| formula | space group | functional | result | expt. |
|---|---|---|---|---|
| magnesium manganese telluride MgMn5Te8 | P-3m1 | HSE06 | calculated minimum direct band gap 0.49 eV | - |
| lithium nickel iron oxide LiNi2FeO4 | P2/m | HSE06 | calculated minimum direct band gap 2.81 eV; mass per unit volume 5.69 g/cm^3 | - |
| Li2GeO3 | C2/m | HSE06 | calculated minimum direct band gap 6.62 eV | Li2GeO3 (Cmc21): optical gap 6.0 eV |
| radium thorium titanium oxide Ra2ThTiO6 | Fm-3m | r2SCANh | calculated minimum direct band gap 4.23 eV; mass per unit volume 8.70 g/cm^3; ΔE vs. competing phases 68 meV per atom | - |
| Mg5Mn2O8 | Immm | r2SCAN+U | calculated minimum direct band gap 1.15 eV | - |
| cesium lutetium chloride Cs3LuCl6 | Fm-3m | HSE06 | calculated minimum direct band gap 6.13 eV | - |
| zirconium molybdenum oxide Zr2MoO6 | P-1 | r2SCAN+rVV10 | calculated minimum direct band gap 0.53 eV | - |
| KClF2 | P4/mmm | HSE06 | calculated minimum direct band gap 4.33 eV | - |
| lithium titanium vanadium oxide LiTiVO4 | Imma | r2SCAN+U | calculated minimum direct band gap 0.87 eV | - |
| calcium copper nitride CaCuN | P4_2/mmc | HSE06 | calculated minimum direct band gap 1.43 eV | - |
| BiBO3 | R3m | HSE06 | calculated minimum direct band gap 4.76 eV | - |
| cesium strontium bromide CsSrBr3 | Cmcm | HSE06 | calculated minimum direct band gap 5.77 eV | - |
| rubidium cobalt fluoride RbCoF4 | P4/mmm | HSE06 | calculated minimum direct band gap 4.38 eV; mass per unit volume 3.82 g/cm^3 | - |
| lanthanum rhenium oxide La3Re2O10 | C2/m | r2SCAN | calculated minimum direct band gap 0.63 eV | - |
| TiSnF8 | P2/c | HSE06 | calculated minimum direct band gap 6.47 eV | - |
| CsP2O4N | Cm | HSE06 | calculated minimum direct band gap 6.89 eV | - |